Computed values

formula, symmetry, case, theory, remark, result, observed
cubic MoIrSi, #216, -, PBEsol, without LO-TO splitting, ω_max(Γ) 298 cm-1, -
rhombohedral Sc2GaAlN4, #160, -, PET-OMat-S (machine-learned potential), -, polycrystalline shear modulus in the Voigt-Reuss-Hill approximation 123.7 GPa; Young's modulus (Voigt–Reuss–Hill average) 308.4 GPa; elastic stiffness constant C11 404.9 GPa; elastic stiffness constant C12 120.1 GPa; elastic stiffness constant C13 82.58 GPa; elastic stiffness constant C33 445.7 GPa, -
trigonal ZnGeN2, #156, "ε_[11-20] = +0.8%, uniaxial", LDA, -, average volume per atom 11.3 Å3/atom, unstrained ZnGeN2 (Pna21): volume = 11.40 Å³/atom (diffraction)
trigonal TaNbSSe3, #156, -, PBEsol, -, density of states N(E) averaged over approximately EF ± 0.2 eV 0.846 states/eV per atom, -
monoclinic YGaSc2Al2N6, #5, at 2 GPa, PET-MAD-S 1.6 (machine-learned potential), -, average volume per atom 10.6 Å3/atom, -
tetragonal LiLaAg2, #123, -, PET-OMAD-S (machine-learned potential), -, elastic stiffness constant C44 20.08 GPa; Poisson's ratio (Hill) 0.343; longitudinal sound velocity vl (polycrystalline) 3.106 km s⁻¹; S-wave velocity of the polycrystalline material 1.520 km s⁻¹; Debye temperature from elastic wave velocities 178.9 K, -
ZnBi2Te4, -, sheet, LDA, -, E_vac − E_VBM 5.08 eV, -
monoclinic MnAu, #12, -, PBEsol, -, average volume per atom 15.6 Å3/atom, -
Pd2TeSeS2, -, "2D sheet, +1% equibiaxial in-plane strain", PBE, doubtful, E_vac − E_VBM 5.25 eV, -
monoclinic ordered Ba0.5Sr0.5Si2, #10, +0.75% isotropic strain within the (010) plane, PBEsol, -, average volume per atom 24.1 Å3/atom, -
monoclinic Cd4S2SeTe, #6, -, PET-OMAD-S (machine-learned potential), -, ΔHf -0.52 eV atom⁻¹, -
2H-WTe2, #194, -, GLLB-SC, -, calculated minimum direct energy gap 1.306 eV, -